Simulation summary

formula & symmetry & case & method & remark & result & observed \\
\hline
Ca1 Mg2 N1 Sb1 & #123 & - & PET-OMAD-S (machine-learned potential) & without LO-TO splitting & highest zone-center phonon 422 cm-1 & - \\
Au2 Cs1 Rb1 Se4 Te2 & #5 & uniaxially strained by +1% along [100] & PET-OMat-S+D3(BJ) (machine-learned potential) & - & volume 31.5 Å³/atom & - \\
Ba2 Br2 C1 N2 & #12 & -1.5% equibiaxial strain in (001) & DFT-PBEsol & - & lowest optical phonon at the zone centre (negative if imaginary) 59.50 cm⁻¹; mean electronic relative permittivity 3.508; long-wavelength refractive index (mean over directions) 1.873 & - \\
gamma-InSe & #160 & pressure: 3 GPa & rev-vdW-DF2 & without LO-TO splitting & highest zone-center phonon 231 cm-1 & InSe (gamma (layered), R3m) at ambient pressure: highest zone-centre phonon 227 cm⁻¹ (Raman) \\
Ga2 Se1 Te1 & #160 & - & GW (G0W0@r²SCAN) & - & calculated smallest direct gap 1.448 eV & GaTe0.5Se0.5 (alloy, monoclinic, C2/m): band gap 1.8 eV (nanostructure, photoluminescence) \\
Ag1 Au1 Pd2 Si4 Sr2 & #21 & - & hybrid DFT (HSE06) & - & bulk modulus 95 GPa & - \\
Cl4 Cs2 Yb1 & #139 & +0.75% equibiaxial strain in (001) & hybrid DFT (HSE06) & - & volume 37.6 Å³/atom & - \\
Ni1 Pt1 Se4 & #12 & - & DFT (LDA) & - & density of states within about 0.2 eV of the Fermi level 0.428 states/eV per atom & - \\
Ge1 K2 Mg3 P4 & #21 & - & DFT-PBEsol & - & formation energy -0.50 eV/atom & - \\
InBrCl2 & P1 & - & HSE06+D3 & - & calculated band gap 4.40 eV & - \\
Cl6 Li1 Na2 Rh1 & #146 & - & DD-r²SCANH & - & calculated smallest direct gap 5.580 eV & - \\
Zn5S4Te & R3m & at 3 GPa & SevenNet-0+D3(BJ) (machine-learned potential) & - & volume 20.3 Å³/atom & - \\
Ba2 Cl1 Sb1 & #166 & - & DFT-PBEsol & doubtful & static dielectric constant 19.1 & - \\
Bi2 O6 Zn1 Zr1 & #146 & - & SevenNet-0 (machine-learned potential) & without LO-TO splitting & highest zone-center phonon 631 cm-1 & - \\
Ag1 Au2 Ga2 Sc1 & #164 & - & r²SCAN+D3(BJ)+SOC & - & calculated band gap 0.00 eV & - \\
V2InN & P63/mmc & on the lattice of Ti2InN & DFT-PBEsol & - & density of states within about 0.2 eV of the Fermi level 0.921 states/eV per atom & - \\